Calculated properties

KLaBe4N4 (P4/mcc); r²SCAN; volume 12 A^3/atom
ZnK5P2 (R-3m); r²SCAN; volume 31 A^3/atom
Ga4SbAs3 (P2221); r²SCAN+rVV10; volume 24 A^3/atom
Ba2Rh9B6 (P6/mmm); r²SCAN; volume 14 A^3/atom
Ti2NaS4 (R3m); vdW-DF-cx; volume 18 A^3/atom
D023 Al3Hf (I4/mmm); r²SCAN; volume 17 A^3/atom
MgNa2Cl4 (Pbam); r²SCAN; volume 22 A^3/atom
BiNaO2 (C2/c); r²SCAN+rVV10; volume 15 A^3/atom; vs measured: volume 15.60 Å³/atom (diffraction)
Ge3O5F2 (Immm); r²SCAN+rVV10; volume 10 A^3/atom
BeCd2Te3 (Imm2); r²SCAN; volume 31 A^3/atom
VBa2KO5 (I4/mcm); r²SCAN; volume 18 A^3/atom
CuCa26S27 (I4/mmm); r²SCAN; volume 23 A^3/atom
ScOF (Pca21); r²SCAN; volume 11 A^3/atom; vs measured: ScOF (P21/c): volume 11.46 Å³/atom (diffraction)
FeLaGe3 (I4mm); r²SCAN; volume 19 A^3/atom; vs measured: volume 19.01 Å³/atom (295 K, diffraction)
NiCuSi (Pnma); r²SCAN; volume 11 A^3/atom
CuZrSiAs (P4/nmm); r²SCAN; volume 16 A^3/atom
CsMgPO4·6H2O (F-43m); r²SCAN; volume 10 A^3/atom; vs measured: volume 10.09 Å³/atom (295 K, diffraction)
KRh2Pb2 (I4/mmm); PBE; volume 27 A^3/atom
Pt2LuSr (Pm-3m); r²SCAN; volume 22 A^3/atom
Ga5Rh4 (C2/m); r²SCAN; volume 15 A^3/atom
Al4CoTc (F222); r²SCAN; volume 13 A^3/atom
BaGe (Cmcm); r²SCAN+rVV10; volume 32 A^3/atom; vs measured: volume 32.45 Å³/atom (diffraction)
MgWO4·H2O (C2/c); r²SCAN; volume 12 A^3/atom
ThBa2O4 (Pbam); r²SCAN; volume 19 A^3/atom